Computed values

At the rigid-ion Morse (force field) level, lithium calcium silicate (Li2CaSiO4) (space group P3_121, no. 152) (+1.2% uniaxial strain along [0001]) shows an energy relative to the unstrained cell of 0.614 meV/atom and a uniaxial stress, positive in tension of 1.503 GPa. At the GFN1-xTB (tight binding) level, fcc tin shows a bulk modulus of 188 GPa. In the lab, Sn (β, I41/amd) shows a bulk modulus of 58.2 GPa (293 K). According to LDA, Si2CGe (space group Pmm2, no. 25) has an energy of formation of 0.4 eV per atom. According to LDA, a sheet of ZrTe2 (on the lattice of TiTe2) has a work function of 4.8 eV. At the PBE level, zirconium titanate (ZrTiO4) (space group I-4m2, no. 119) (+3% biaxial strain in the (001) plane) shows an energy relative to the unstrained cell of 17.49 meV/atom and a mean in-plane stress, positive in tension of 7.255 GPa. According to PBEsol, tetragonal rutile tin dioxide (+3.6% shear strain between [100] and [001]) has a calculated band gap of 0.9 eV. When unstrained SnO2 (P42/mnm) is measured, the band gap is 3.6 eV (300 K, optical). According to PBEsol, potassium aluminum molybdate (KAlMo2O8) (space group P-3m1, no. 164) (at 3 GPa) has a change in volume of -6.901 %. According to SCAN, titanium vanadium nitride (TiVN2) (space group Pmm2, no. 25) has a density of states within about 0.2 eV of the Fermi level of 0.755 states/eV per atom and a mean Fermi velocity of 2.188 10⁵ m/s. At the HSE06@PBE level, InGaSSe (space group P-6m2, no. 187) (-2% uniaxial strain along [1-100]) shows a calculated band gap of 1.4 eV. According to AM05, manganese gallium silicide (Mn2GaSi) (space group Pmn2_1, no. 31) (spins alternating (100) planes) (remark: doubtful: it includes the strain energy of another functional's geometry) has an energy relative to the ferromagnetic start of 22.14 meV per Mn atom. According to PBEsol, In2PAs (space group R3m) (remark: doubtful: it includes the strain energy of another functional's geometry) has an energy of formation of -0.2 eV per atom. According to PET-MAD-S 1.6 (machine-learned potential), VS2 (space group P-3m1) (remark: doubtful: it includes the strain energy of another functional's geometry) has an energy of formation of -1.0 eV per atom. At the PET-OMAD-S (machine-learned potential) level, In3B3P4As2 (space group Cm) shows a shear modulus (Hill average) of 42.93 GPa and a Young's modulus (Hill average) of 109.3 GPa. According to PET-OMat-S (machine-learned potential), Al4As2NSb (space group Pm, no. 6) has a shear modulus (Hill average) of 37.23 GPa and a Young's modulus (Hill average) of 94.90 GPa. According to LAK, BSi2N (space group Pmm2, no. 25) has a calculated band gap of 0.0 eV. At the PBE level, Cd2SSe (space group P3m1, no. 156) shows a volume of 28 Å³ per atom.